Cd3ZnSe4 (Pm), at 4 GPa
functional: Stillinger-Weber (force field)
remark: without LO-TO splitting
highest phonon wavenumber at q = 0 (without LO–TO splitting): 324 cm⁻¹

monoclinic Sn₄GeSi₇ (Pm, monoclinic), ε_biax = -1% in the (001) plane
functional: PBEsol
strain-induced change in total energy: 2.592 meV atom⁻¹
direction-averaged in-plane stress σ_ip (positive for tension): -1.643 GPa

trigonal InGaAlSb₃ (P3m1, trigonal)
functional: PET-OMat-S (machine-learned potential)
heat of formation: -0.11 eV atom⁻¹

orthorhombic CaSnS₂ (Cmmm, orthorhombic)
functional: r2SCAN
density: 3.873 g/cc
mean nearest-neighbour (NN) spacing: 2.875 Å
lattice parameter along the a axis: 5.750 Å
b-axis length: 5.778 Å
cell parameter along the c axis: 5.754 Å
mean bond length between the Ca site and its 6 nearest neighbours: 2.880 Å

rhombohedral CaPtF₆ (R-3, rhombohedral)
functional: PBE
remark: doubtful
lattice parameter along the a axis: 5.542 Å
experimental value: a = 5.25, c = 14.78 Å (LiSbF6 type, powder)

fluorite TiO₂
functional: Buckingham (force field)
Voigt–Reuss–Hill shear modulus: 121.6 GPa
Young's modulus (Voigt–Reuss–Hill average): 317.1 GPa
energy relative to the C2/m phase: 39.36 meV atom⁻¹
ν (Hill average): 0.304
experimental value: TiO2 (P42/mnm): Poisson's ratio 0.276 (Hill average of measured elastic constants); TiO2 (phase not stated): Young's modulus 284.2 GPa (ceramic, pore-free); TiO2 (tetragonal): shear modulus 113 GPa (polycrystal, 293 K)

monoclinic GeSiO₄ (P2₁, monoclinic), ε_biax = -1% in the (001) plane
functional: rVV10
calculated direct band gap: 3.968 eV

trigonal Mo₃Ru₆Ni (P3m1, trigonal)
functional: PBE
calculated band gap E_g: 0.00 eV

tetragonal Ba₂TiNbO₆ (P4/mmm, tetragonal)
functional: MACE-MPA-0 (machine-learned potential)
cell volume per atom: 13.8 Å3/atom

orthorhombic W₂MoSi₆ (C222, orthorhombic), ε_biax = +2.4% in the (100) plane
functional: MACE-MPA-0 (machine-learned potential)
remark: without LO-TO splitting
highest phonon wavenumber at q = 0 (without LO–TO splitting): 381 cm⁻¹

monoclinic Ge₃SiO₈ (P2, monoclinic)
functional: mBJ
calculated direct band gap: 3.893 eV

orthorhombic InSb (Pmmn, orthorhombic), ε_biax = +1% in the (100) plane
functional: r2SCAN
density of electronic states g(E) within roughly 0.2 eV on either side of the Fermi level: 0.619 states/eV per atom
mean Fermi speed: 7.948 10⁵ m/s